Computed values

At the GGA-PBEsol level, MgZnGeO4 [Imma] shows a volume of 10.6 Å³/atom. In experiments on SiO2 (P3121), the volume is 12.58 Å³/atom (diffraction). At the r²SCAN level, low quartz (SiO2) shows a volume of 12.6 Å³/atom. At the PET-OMat-S (machine-learned potential) level, trigonal As2 Ga3 P1 [#156] shows a volume of 22.8 Å³/atom. At the GGA-PBE level, hexagonal Co2 Pd1 [#194] shows a volume of 12.8 Å³/atom. At the DFT-LDA level, monoclinic ordered Ga0.75Al0.25N [#8] shows a volume of 10.8 Å³/atom. Experiment gives PbTe (Fm-3m) a volume of 33.73 Å³/atom (diffraction). At the GGA-PBE level, altaite (PbTe) shows a volume of 35.8 Å³/atom. According to r2SCAN+rVV10, tetragonal K1 La1 O6 Ti2 [#121] has a volume of 11.8 Å³/atom. At the PET-OMAD-S (machine-learned potential) level, hexagonal Sc1 Y1 [#187] shows a volume of 27.3 Å³/atom. Experiment gives Pd (Fm-3m) a volume of 14.71 Å³/atom (diffraction). At the MEAM (force field) level, face-centered cubic Pd shows a volume of 14.7 Å³/atom. According to MEAM (force field), rhombohedral Co1 Ni1 [#166] has a volume of 11.0 Å³/atom. According to GGA-PBEsol, YSc3O6 [R3] has a volume of 12.5 Å³/atom. According to PET-MAD-S 1.6 (machine-learned potential), SnSeS [Imma] has a volume of 25.3 Å³/atom. As measured, PtSi (Pnma) has a volume of 14.79 Å³/atom (diffraction). At the PET-OMAD-S (machine-learned potential) level, orthorhombic PtSi shows a volume of 14.9 Å³/atom. According to r²SCAN, monoclinic Ge1 Si8 Sn3 [#5] has a volume of 23.6 Å³/atom. According to PBE+D3(BJ), PtSeTe [P3m1] has a volume of 21.8 Å³/atom. At the DFT-LDA level, Cs2ScTlCl6 [Fm-3m] shows a volume of 30.8 Å³/atom.